Simulation summary

Compound, Space group, System, Theory, Calculated E_gap [eV], expt.
Mg3Y2Co2, "Cmmm, #65", -, GGA-PBEsol, 0.00, -
ZnHg2SSe2, P3m1, at 1.5 GPa, HSE, 0.00, -
HfTi3P2, "I4mm, #107", -, HSE, 0.00, -
VNi7, "P-6m2, #187", at the lattice parameters of HfNi7, rVV10, 0.00, -
LiIrSe2, "P-3m1, #164", under an applied pressure of 4 GPa, SCAN+rVV10, 1.04, -
In3GaPAs3, "P3m1, #156", (0001)-plane biaxial strain: -1.5%, HSE, 0.65, -
zirconium tritelluride, "P4/mmm, #123", -, HSE, 0.00, "ZrTe3 (monoclinic, P21/m): band gap = 0 eV (a metal, no gap)"
neptunium, "Im-3m, #229", -, LDA (VWN), 0.00, "Np (Pnma): band gap = 0 eV (a metal, no gap)"
WMo2S2Se4, "Cm, #8", (001)-plane biaxial strain: -3.6%, PBE0, 2.16, -
CePt4In, "F-43m, #216", (001)-plane biaxial strain: -2%, HSE, 0.00, "unstrained CePt4In (cubic, F-43m): band gap = 0 eV (a metal, no gap)"
Pt3PdNi4, "Pmm2, #25", -, HSE, 0.00, -
C2H4FNS, "P-1, #2", -, HSE06+D3, 3.96, -
HgGa4As4Se, "R3m, #160", "ε_[1-100] = +1.2%, uniaxial", HSE, 0.91, -
zirconium titanate, "P-421m, #113", "ε_[001] = +1%, uniaxial", RS-DDH, 3.85, "unstrained ZrTiO4 (alloy, Pbcn): band gap = 3.65 eV (diffuse reflectance at room temperature)"
FeTe3, "P21/m, #11", -, M06-SX, 0.00, -
Zr2AuGa3, "R-3m, #166", (11-20)-plane biaxial strain: -1.2%, HSE, 0.00, -
Y2Al3InN6, P1, -, WC, 2.08, -
Li4SnSiS6, "Cm, #8", -, HSE, 2.53, -
Y2TaNbSi2, "P-4m2, #115", -, HSE03, 0.00, -
C24H12Cl4N4O2S8, P-1, -, BEEF-vdW, 0.00, -
Ge2Sn2Se3Te, "Amm2, #38", -, r²SCAN+rVV10, 0.31, -
orthorhombic potassium niobate, -, under an applied pressure of 7.5 GPa, AM05, 1.82, -
MgCdZn4S6, P3m1, -, RS-DDH, 3.10, -
ZnSb2, "P-3m1, #164", -, TM, 0.00, -
Cu2TiSe2Te, "Imm2, #44", (001)-plane biaxial strain: +3%, LDA, 0.28, -
In2AlPAs2, "Pm, #6", "ε_[001] = +2%, uniaxial", r²SCAN-L, 0.58, -
SrLaCu2Ge12, "I4/mmm, #139", (100)-plane biaxial strain: -1%, GAM, 0.00, -
Au3Ag4Cu2Bi3, "P3m1, #156", -, r²SCAN+D3(BJ), 0.00, -
Hf3ZrO8, Cc, -, HSE, 4.83, -
Li3VO4, P2/c, -2% uniaxial strain along [010], sX-LDA, 3.74, "unstrained Li3VO4 (Pmn21): optical gap = 3.87 eV (single crystal, UV-visible transmission edge)"
Ga2PSb, "Pmc21, #26", at the lattice parameters of Al2PSb, CAM-B3LYP, 3.29, -
VTi5C6, "C2/m, #12", -, BEEF-vdW, 0.00, -